DFT results

crystal & symmetry & case & observed & method & result \\
\hline
CoBe5 & F-43m & - & - & r2SCAN & E$_{form}$ -0.14 eV per atom \\
TlSmW$_2$O$_8$ & C2/c, No. 15 & (110) facet & - & r2SCAN+rVV10 & specific surface energy 0.90 J/m² \\
TlSbTe$_2$ & R$\bar{3}$m, No. 166 & (10$\bar{1}$7) facet & - & r2SCAN+rVV10 & specific surface energy 0.34 J/m² \\
PbPdO$_2$ & Imma, No. 74 & - & volume = 15.05 Å³/atom (diffraction) & r2SCAN & atomic volume 15.2 Å³/atom \\
Al$_3$Ge & Cmcm, No. 63 & - & - & r2SCAN & crystal density 3.57 g cm⁻³; decomposition energy ΔE$_d$ (compound minus competing phases) 35 meV per atom; E$_{coh}$ 3.63 eV per atom; DOS at E$_F$ 0.33 per eV per atom \\
Gd$_2$ZrO$_5$ & Cmcm, No. 63 & - & - & r2SCAN & crystal density 6.24 g cm⁻³; decomposition energy ΔE$_d$ (compound minus competing phases) 54 meV per atom; E$_{coh}$ 7.19 eV per atom \\
Zr$_2$CN & Fd$\bar{3}$m, No. 227 & (100) facet & - & r2SCAN & work function Φ 2.75 eV \\
Sm$_3$Ni$_6$Sb$_5$ & P$\bar{6}$, No. 174 & - & - & r2SCAN+rVV10 & E$_{form}$ -0.67 eV per atom \\
orthorhombic Bi$_4$Ti$_3$O$_{12}$ & Aea2, No. 41 & (171) facet & - & r2SCAN & specific surface energy 0.92 J/m² \\
CsKHgGeTe$_4$ & C2/c, No. 15 & - & - & r2SCAN+rVV10 & bulk elastic modulus 17 GPa \\
KBeAs & P6$_3$/mmc, No. 194 & - & - & r2SCAN+rVV10 & crystal density 3.05 g cm⁻³; decomposition energy ΔE$_d$ (compound minus competing phases) 15 meV per atom; E$_{coh}$ 3.16 eV per atom \\
MgCu & Pm$\bar{3}$m, No. 221 & - & - & r2SCAN, from the optical spectrum & free-carrier plasma frequency ω$_p$ 8.67 eV \\
Sr$_3$MgGe$_2$O$_8$ & C2/c, No. 15 & - & - & r2SCAN & bulk elastic modulus 98 GPa \\
Mg$_2$Zn$_5$Al$_2$(Br$_2$Cl)$_2$(OH)$_{14}$F$_4$ & P$\bar{1}$, No. 2 & - & - & r2SCAN+rVV10 & modulus of rigidity 14 GPa; modulus of elasticity 36 GPa \\
Ir$_2$Be$_3$ & I4/mmm, No. 139 & - & - & PBEsol & calculated VBM–CBM gap 0.00 eV \\
MgPdF$_6$ & R$\bar{3}$, No. 148 & - & - & r2SCAN & E$_{form}$ -2.38 eV per atom \\
NaCl-type InSb & - & - & InSb (zincblende, F-43m): band gap = 0.18 eV (298 K) & HSE06 & calculated VBM–CBM gap 0.00 eV \\
Lu$_5$CN$_4$ & I4/mmm, No. 139 & - & - & r2SCAN & spin polarization P of the electric current (P < 0 for minority spin) 0.00 %; smallest unscreened plasma frequency for any polarisation direction 2.83 eV; largest principal plasma frequency 3.40 eV; resistivity–mean free path product 22.1 10⁻¹⁶ Ω m²; best-axis ρλ product 20.7 10⁻¹⁶ Ω m²; highest ρλ among the transport axes 25.9 10⁻¹⁶ Ω m² \\
InAlO$_3$ & P6$_3$/mmc, No. 194 & - & - & HSE06 & E$_{form}$ -2.36 eV per atom \\
BaSnIr$_2$O$_6$ & C2/m, No. 12 & - & - & r2SCAN & modulus of rigidity 44 GPa; modulus of elasticity 114 GPa \\
HfZrRuPtSnTe & Pmm2, No. 25 & - & - & r2SCAN & E$_{form}$ -0.88 eV per atom \\
Zr$_2$MoN$_2$ & P4/nmm, No. 129 & spin-orbit: if heavy & - & r2SCAN & electrical resistivity due to phonon scattering at 300 K in the direction of highest conductivity (r²SCAN plus any spin-orbit coupling correction) 10.13 μΩ-cm; maximum-to-minimum directional resistivity ratio from r2SCAN with any spin-orbit coupling correction 10.90; phonon contribution to the resistivity at 77 K from Ziman's formula with the r2SCAN functional and any spin-orbit coupling (SOC) correction 1.20 μΩ-cm; temperature coefficient of the phonon-limited resistivity at 300 K (r2SCAN, with any spin-orbit correction) 0.432 % per K; τ$_{Drude}$ (300 K, r2SCAN, SOC-corrected where applicable) 11.9 fs; plasma frequency ω$_p$ (r²SCAN, with any spin-orbit correction) 5.32 eV \\
MgZn$_3$O$_4$ & P$\bar{4}$3m, No. 215 & - & - & r2SCAN & modulus of rigidity 43 GPa; modulus of elasticity 118 GPa \\
MoO(SO$_4$) & P2$_1$/m, No. 11 & - & - & r2SCAN+U & bulk elastic modulus 67 GPa \\